{"compound": "KSb", "space_group": "P2₁/c, monoclinic", "system": "(010) surface, d_slab = 10.6 Å", "method": "HSE06@PBE", "remark": "doubtful: the step to a band edge, which was taken from another method's bands, may not hold here", "conduction band minimum below the vacuum level [eV]": 3.16}
{"compound": "Sc4COCl4", "system": "sheet", "method": "DFT (r2SCAN)", "density of states N(E) averaged over approximately EF ± 0.4 eV [states/eV per atom]": 0.266}
{"compound": "TaWN2", "space_group": "Pmm2", "system": "C substituting for N (next to 6 Ta), 1 in 12", "method": "DFT-PBE", "energy of substitution [eV]": 0.35}
{"compound": "nickel ditelluride", "space_group": "Pa3̄, cubic", "system": "neutral nickel-on-tellurium antisite defect (Ni_Te), cell size N_atoms = 24", "method": "DFT (r2SCAN)", "remark": "doubtful: the moment doesn't fit the electron count, so bands are partly filled on this k-mesh", "total magnetic moment per cell [μ_B]": 1.657, "largest on-site spin moment [μ_B]": 0.911}
{"compound": "ordered FeTe₀.₅S₁.₅", "space_group": "Pm, monoclinic", "method": "DFT-PBEsol", "FeTe₂–FeS₂ mixing energy (Pnnm endmembers as reference) [meV per atom]": 103.3}
{"compound": "HfVTe4", "space_group": "P2/m", "method": "rev-vdW-DF2", "calculated band-gap energy [eV]": 0.00}
{"compound": "PtSnZr₂S₈", "space_group": "C2/m, monoclinic", "method": "GFN1-xTB (tight binding)", "remark": "doubtful: it relaxed to a cell whose proportions differ from the given one's by over 8%", "effective mass of electrons [m0]": 0.79}
{"compound": "VW2N3", "space_group": "Amm2", "method": "DFT-PBE", "formation energy [eV atom⁻¹]": -0.47}
{"compound": "Hg₂Mg", "space_group": "I4/mmm, tetragonal", "system": "(110) surface, d_slab = 5.5 Å", "method": "DFT-PBE", "surface energy σ [J/m^2]": 0.29}
{"compound": "MoIn₇", "space_group": "Im3̄m, cubic", "method": "DFT-PBE", "remark": "not the ground state", "elastic constant C44 [GPa]": 20.41, "ω_max(Γ) of the simulation cell [cm^-1]": 140.2, "largest on-site spin moment [μ_B]": 1.796}
{"compound": "ordered MoS₀.₇₅Te₁.₂₅", "system": "tellurium-site arsenic (As_Te) (site 2 of 5) in a sheet, x_As = 10%", "method": "DFT-PBEsol", "density of states N(E) averaged over approximately EF ± 0.4 eV [states/eV per atom]": 0.396}
{"compound": "Al₂GaInP₄", "space_group": "P3m1, trigonal", "system": "phosphorus-site silicon (Si_P) (next to 4 Al), x_Si = 25%", "method": "DFT-PBEsol", "lattice constant a [angstrom]": 3.906, "c lattice constant [angstrom]": 13.39, "mean dopant–neighbour distance over the 4 closest atoms [angstrom]": 2.498, "relative variation of the volume per atom [%]": 2.744}
{"compound": "SnHfSe₂Te₂", "space_group": "Pm, monoclinic", "system": "atomically thin sheet, 1-layer slab", "method": "PBE+D3(BJ)", "⟨dNN⟩ [angstrom]": 2.744, "thickness d from the bottommost to the topmost atom [angstrom]": 3.421, "lattice constant a [angstrom]": 3.818, "b-axis lattice constant [angstrom]": 6.960}
{"compound": "VWS₂Se₂", "space_group": "P3m1, trigonal", "system": "tungsten-site bismuth (Bi_W), sublattice concentration 1/4", "method": "PBE+D3(BJ)", "lattice constant a [angstrom]": 3.323, "c lattice constant [angstrom]": 12.00, "mean dopant–neighbour distance over the 6 closest atoms [angstrom]": 2.704, "relative variation of the volume per atom [%]": 5.272}
{"compound": "BiSnCuAu", "space_group": "P3m1, trigonal", "method": "PET-OMat-S (machine-learned potential)", "remark": "without LO-TO splitting", "top zone-centre optical mode [cm^-1]": 186}
{"compound": "rhombohedral antimony selenide", "space_group": "R3̄m, rhombohedral", "system": "atomically thin sheet, 1-layer slab", "measured": "Sb2Se3 (orthorhombic, Pbnm setting, Pnma): ionisation energy 5.13 eV ((100) face, XPS valence band edge and secondary electron cut-off)", "method": "PBE+D3(BJ)", "VBM depth below vacuum [eV]": 5.39}